crystal	space group	case	theory	result	observed
rutile-type silica	-	shear strain of +6.75% between the [001] and [110] directions	DFT-r2SCAN	computed band gap 6.16 eV	unstrained SiO2 (P42/mnm): optical gap = 8.75 eV (single crystal, 290 K, optical absorption threshold)
TiMoCN	R3m	-	DFT-PBE	density of states within about 0.2 eV of the Fermi level 0.401 states/eV per atom; mean Fermi velocity 5.137 10⁵ m/s	-
In2GaAlSb4	Pmm2	-	r²SCAN+D3(BJ)	lowest optical phonon at the zone centre (negative if imaginary) 41.98 cm⁻¹	-
AgFe3F10	Cc	-	PBE+U	volume 15.7 Å³/atom	-
CaMg2PBi	P3m1	-	DFT-PBE	volume 26.0 Å³/atom	-
In2GaAl3N6	P3m1	-	GW (G0W0 from PBE)	computed smallest direct gap 1.913 eV	-
Gd2Pt2In	Pbam	-	PBE+U	energy of formation -0.99 eV/atom	-
C	-	sheet, +4.8% uniaxial strain in its plane, at right angles to a shortest lattice vector	LCBOP (force field)	lowest optical phonon at the zone centre (negative if imaginary) 831.3 cm⁻¹	-